Computed values

formula & space group & system & measured & functional & remark & result \\
\hline
NiGaF6 & R-3 & - & - & SCAN+rVV10 & doubtful: a missing or small moment may come from starting with too little spin, or none & highest spin magnetic moment among all atomic sites 1.051 μ_B \\
Pb2Fe2OS2F2 & I4/mmm & -1% biaxial strain in the (001) plane & - & r2SCAN & - & highest spin magnetic moment among all atomic sites 3.397 μ_B; elastic strain energy 1.965 meV per atom; average in-plane stress (tensile positive) -1.853 GPa \\
Mg$_{2}$V$_{3}$O$_{8}$ & P6$_{3}$mc & - & - & HSE06 & - & highest spin magnetic moment among all atomic sites 0.851 μ_B \\
ZnIrBa$_2$O$_6$ & Fm$\bar{3}$m, cubic & at 3 GPa & - & MS-B86bl & not the ground state & highest spin magnetic moment among all atomic sites 1.482 μ_B \\
NiSiO$_{3}$ & R$\bar{3}$ & - & - & HSEsol & - & highest spin magnetic moment among all atomic sites 1.724 μ_B \\
BeMn3Se4 & Cm & - & - & TASK & - & highest spin magnetic moment among all atomic sites 4.335 μ_B \\
TiV$_{2}$MoO$_{6}$ & R3 & under biaxial strain of +2.4% in the (11$\bar{2}$0) plane & - & LDA+U & - & highest spin magnetic moment among all atomic sites 1.981 μ_B \\
NaFeSe$_{3}$ & R$\bar{3}$ & - & - & PBEsol+SOC & - & highest spin magnetic moment among all atomic sites 1.942 μ_B; maximum absolute local orbital moment 0.077 μ_B \\
Ba$_{2}$SnMnO$_{6}$ & Fm$\bar{3}$m & - & - & r²SCAN+rVV10 & not the ground state & highest spin magnetic moment among all atomic sites 2.624 μ_B \\
half-Heusler ErPdSb & - & - & - & vdW-DF-cx+U & - & highest spin magnetic moment among all atomic sites 2.984 μ_B \\
RuAg3 & P-6m2 & - & - & HISS & doubtful & highest spin magnetic moment among all atomic sites 1.870 μ_B \\
NiSnF$_{6}$ & R$\bar{3}$ & external pressure of 5 GPa & - & r2SCAN & - & highest spin magnetic moment among all atomic sites 1.762 μ_B \\
spinel Ni$_{2}$GeO$_{4}$ & - & under biaxial strain of +1% in the (001) plane & unstrained Ni2GeO4 (spinel, Fd-3m): ordered moment 2.2 μB (for Ni, neutron diffraction) & mTASK & - & highest spin magnetic moment among all atomic sites 1.732 μ_B \\
Cs$_{2}$KMoBrF$_{5}$ & I4mm & under biaxial strain of +3% in the (001) plane, other dimensions fixed & - & r²SCAN+D3(BJ)-ATM & - & highest spin magnetic moment among all atomic sites 1.956 μ_B; elastic strain energy 7.455 meV per atom; average in-plane stress (tensile positive) 1.540 GPa \\
KCoO$_{2}$ & P4/nmm & under biaxial strain of +2% in the (001) plane & - & LDA & not the ground state & highest spin magnetic moment among all atomic sites 2.825 μ_B \\
La$_{2}$MnO$_{4}$ & I4/mmm & external pressure of 16 GPa & - & EV93 & - & highest spin magnetic moment among all atomic sites 2.710 μ_B \\
EuBi2O4I & P4/mmm & - & - & HSE06 & - & highest spin magnetic moment among all atomic sites 5.994 μ_B \\
VInSbF6 & P3 & -1% biaxial strain in the (0001) plane & - & rVV10 & - & highest spin magnetic moment among all atomic sites 2.280 μ_B; elastic strain energy 0.799 meV per atom; average in-plane stress (tensile positive) -0.746 GPa \\
CuSeO3 & P-1 & at 4 GPa & CuSeO3 (monoclinic, P21/c) at ambient pressure: ordered moment 0.46 μB (for Cu, 1.5 K, neutron diffraction) & HSE03 & not the ground state & highest spin magnetic moment among all atomic sites 0.750 μ_B \\
CsFeF$_{6}$ & R$\bar{3}$m & in the CsOsF$_{6}$ lattice & - & PBEsol & - & highest spin magnetic moment among all atomic sites 2.245 μ_B \\
Mg$_{3}$Mn$_{2}$HgS$_{6}$ & P3m1 & - & - & B3PW91 & not the ground state & highest spin magnetic moment among all atomic sites 4.496 μ_B \\
Mn$_{2}$GeS$_{4}$ & I$\bar{4}$2m & - & Mn2GeS4 (orthorhombic, Pnma): ordered moment 4.7 μB (for Mn, 4.2 K) & vdW-DF-cx & - & highest spin magnetic moment among all atomic sites 3.793 μ_B \\
Cd$_{3}$Mn$_{3}$Se$_{4}$Te$_{2}$ & P3m1 & - & - & r2SCAN & not the ground state & highest spin magnetic moment among all atomic sites 4.537 μ_B \\
ZnMnO$_{3}$ & R$\bar{3}$ & - & - & PBEsol+SOC & - & highest spin magnetic moment among all atomic sites 2.736 μ_B; maximum absolute local orbital moment 0.020 μ_B \\
LaFeF$_{6}$ & Fm$\bar{3}$m & under biaxial strain of +1.6% in the (110) plane, other dimensions fixed & - & HSE06 & - & highest spin magnetic moment among all atomic sites 4.304 μ_B; elastic strain energy 5.392 meV per atom; average in-plane stress (tensile positive) 2.682 GPa \\
NiZrF$_{6}$ & Fm$\bar{3}$m & under biaxial strain of -1.5% in the (001) plane & - & r2SCAN & - & highest spin magnetic moment among all atomic sites 1.774 μ_B; elastic strain energy 5.865 meV per atom; average in-plane stress (tensile positive) -4.094 GPa \\
MnPtS4 & P-1 & - & - & PBEsol+SOC & - & highest spin magnetic moment among all atomic sites 2.894 μ_B; maximum absolute local orbital moment 0.004 μ_B \\
NiWO$_{4}$ & P2/c & - & ordered moment 2.25 μB (for Ni, by neutron diffraction, on a single crystal) & PBEsol+SOC & not the ground state & highest spin magnetic moment among all atomic sites 1.541 μ_B; maximum absolute local orbital moment 0.163 μ_B \\
orthorhombic GdScO$_{3}$ & - & +3% [100] uniaxial strain, lateral dimensions fixed & - & TASK & - & highest spin magnetic moment among all atomic sites 6.754 μ_B \\
Sr$_{2}$MnPbTe$_{4}$ & P2/m & in the Sr$_{2}$CaPbTe$_{4}$ lattice & - & PBEsol & - & highest spin magnetic moment among all atomic sites 4.560 μ_B \\
K$_{2}$MoF$_{5}$ & P4/mmm & - & - & WC & not the ground state & highest spin magnetic moment among all atomic sites 1.892 μ_B \\
AgErS2 & R-3m & - & - & HSEsol & - & highest spin magnetic moment among all atomic sites 2.990 μ_B \\